DFT results

Al$_{4}$AsSb$_{3}$ in No. 25 was studied in ωB97X, where its calculated VBM–CBM gap equals 5.72 eV. ScGeIO6 in P312 was studied in HISS, where its calculated VBM–CBM gap equals 3.55 eV. HfTi$_{4}$S$_{4}$Se$_{6}$ in No. 156 (-2.4% uniaxial strain along [1-100]) was studied in HISS+SOC, where its calculated VBM–CBM gap equals 0.00 eV. TiSnPtSe$_{6}$ in No. 149 (at 3 GPa) was studied in r²SCAN+rVV10, where its calculated VBM–CBM gap equals 0.00 eV. Ba2YAg5S6 in C2/m (+1% biaxial strain in the (010) plane, other dimensions held) was studied in HSE, where its calculated VBM–CBM gap equals 2.12 eV. Within HISS, La$_{3}$MoO$_{6}$ in No. 148 (remark: not the ground state) is found to have a calculated VBM–CBM gap of 3.44 eV. ScZr4Cu in P4/mmm was studied in GGA-PBEsol, where its calculated VBM–CBM gap equals 0.00 eV. B20 RuGe in No. 198 (+2% uniaxial strain along [111]) was studied in DFT-LDA (remark: doubtful: the gap is so narrow that the bands may be crossed or inverted), where its calculated VBM–CBM gap equals 0.08 eV. Measurements on unstrained RuGe (B20 cubic, P213) find a band gap of 0.15 eV (ceramic, electrical resistivity). potassium aurate in No. 63 (+1.5% biaxial strain in the (001) plane, other dimensions held) was studied in GGA-PBEsol, where its calculated VBM–CBM gap equals 1.50 eV. KLiSnS$_{2}$ in No. 12 (at 4 GPa) was studied in GGA-PBEsol, where its calculated VBM–CBM gap equals 1.75 eV. BaSr$_{2}$Tl$_{3}$S$_{3}$Cl$_{3}$ in No. 8 (+1% biaxial strain in the (001) plane) was studied in M06-2X, where its calculated VBM–CBM gap equals 5.31 eV. ScAlN2 in I41/amd (-0.75% biaxial strain in the (001) plane) was studied in PBE0, where its calculated VBM–CBM gap equals 2.78 eV. Within HSE, SrMgAuSi2 in I-4m2 is found to have a calculated VBM–CBM gap of 0.00 eV. Within PBE0, Cs$_{2}$CuAuBr$_{6}$ in No. 139 (on the lattice of Cs2CuAuI6) is found to have a calculated VBM–CBM gap of 2.54 eV. Within TPSS, AlB2-type TiB2 in P6/mmm is found to have a calculated VBM–CBM gap of 0.00 eV. Experimentally, it has a band gap of 0 eV (a metal, no gap). VZrCN in R3m was studied in rSCAN, where its calculated VBM–CBM gap equals 0.00 eV.